Computed values

crystal, space group, system, method, ΔEf [eV atom⁻¹], observed
Ta2RuRhSb2, I-42d, -, GGA-PBE, -0.29, -
LaLiS2, "P3m1, #156", -, r2SCAN+rVV10, -2.07, -
BiSnCs, "Imm2, #44", -, PBE0, -0.33, -
FeMnCsTe3, "C222_1, #20", -, r2SCAN+rVV10, -0.64, -
GaRe2O6, P42/mnm, -, GGA-PBEsol, -1.63, -
FeKO2, "I-42d, #122", -, GGA-PBE, -1.52, "FeKO2 (Pbca): formation enthalpy = -691 kJ/mol, or -1.79 eV/atom (298 K, thermochemical tables)"
BaLaNiO4, I4mm, -, r2SCAN meta-GGA, -2.58, -
Al2Cu5B3S10, "C222, #21", -, GGA-PBE, -0.52, -
MgB2O4, "C2, #5", -, r2SCAN0, -2.75, -
CaBr2, I41/amd, -, r2SCAN+rVV10, -2.26, "CaBr2 (orthorhombic, Pnnm): formation enthalpy = -672.4 kJ/mol (298 K)"
hexagonal close-packed Tl, -, spin-paired calculation, r2SCAN meta-GGA, 0.00, -
HfN2, "P6_3/mmc, #194", -, r2SCAN+D4, -0.77, -